clinopyroxene CaFeSi₂O₆, ferromagnetic | DFT (r2SCAN) | largest spin moment on one atom 3.662 μB
orthorhombic Hf₂TaTiO₈ in Pmm2, #25 | WC | largest spin moment on one atom 0.796 μB
perovskite KNiF₃, +0.75% biaxial strain parallel to (001) | PBEsol+U (remark: not the ground state) | largest spin moment on one atom 1.800 μB | energy relative to the unstrained cell 0.906 meV/atom | mean in-plane stress, positive in tension 1.511 GPa [experimental value: unstrained KNiF3 (perovskite, Pm-3m): ordered moment = 2.2 μB (for Ni)]
monoclinic BaMoP₂O₈ in C2/m, #12 | revTPSS | largest spin moment on one atom 1.684 μB [experimental value: ordered moment = 1.42 μB (monoclinic yavapaiite-type, for Mo, 1.5 K, neutron powder diffraction)]
tetragonal Sr₃Mn₂O₅F₂ in I4/mmm, #139 | PBE+U | largest spin moment on one atom 3.680 μB
monoclinic WCrO₃F₂ in P2₁/m, #11 | PBE+U | largest spin moment on one atom 3.750 μB
orthorhombic Sr₃Co₂Ga₆ in Immm, #71 | DFT-PBE | largest spin moment on one atom 0.630 μB
orthorhombic K₂MnGe₂O₆ in C222₁, #20 | DFT (r2SCAN) | largest spin moment on one atom 4.470 μB